Q: What does HSE give for Cu3Si2GeP6 (space group C2)?
A: The DOS within ~0.4 eV of E_F is 0.258 states/eV per atom.

Q: What does vdW-DF-cx give for triclinic C4H5N3O2 (space group P1, no. 1)?
A: The m_e* is 2.83 m0.

Task: estimate the GGA-PBEsol result for orthorhombic iron(II) telluride (FeTe) (space group Cmcm, no. 63).
Answer: computed band gap 0.00 eV

Task: estimate the r²SCAN+SOC result for NaCl-type zinc polonide.
Answer: atomic volume 26.4 Å3/atom
Measurements on ZnPo (F-43m) find a volume of 31.39 Å³/atom (diffraction).

Q: What does LC-ωPBE give for rhombohedral Sc2Al3BN6 (space group R3, no. 146) (ε_biax = +2% in the (0001) plane)?
A: The computed E_g^dir is 9.859 eV.

Task: estimate the HISS result for tetragonal MoCu8 (space group I4/mmm, no. 139).
Answer: DOS within ~0.2 eV of E_F 0.305 states/eV per atom

Q: What does OFR2 give for LaPt3 (space group Pm-3m)?
A: The atomic volume is 18.3 Å3/atom.
In experiments on it, the volume is 16.91 Å³/atom (diffraction).

Q: What does CHGNet 0.3.0 (machine-learned potential) give for hexagonal manganese telluride (MnTe) (space group P6_3/mmc, no. 194) (remark: not the ground state)?
A: The compression modulus is 58 GPa.
Experimentally, MnTe (F-43m) has a bulk modulus of 37 GPa (film, from Brillouin-scattering elastic constants).

Q: What does r²SCAN+D3(BJ) give for monoclinic Ta2Te3 (space group C2/m, no. 12) (under uniaxial strain of -1.5% in the [010] direction)?
A: The computed band gap is 0.00 eV.

Task: estimate the r²SCAN-L result for cubic Ti3GaC (space group Pm-3m, no. 221) (ε_biax = -3% in the (001) plane).
Answer: DOS within ~0.2 eV of E_F 0.653 states/eV per atom, strain energy per atom 33.41 meV/atom and average in-plane stress (tensile positive) -13.13 GPa

Q: What does PET-OMAD-S (machine-learned potential) give for TlPbI2Br (space group Pmmm) (at 2 GPa)?
A: The atomic volume is 36.7 Å3/atom.

Q: What does GGA-PBEsol give for tetragonal CsK2OCl (space group P4/mbm, no. 127)?
A: The atomic volume is 29.2 Å3/atom.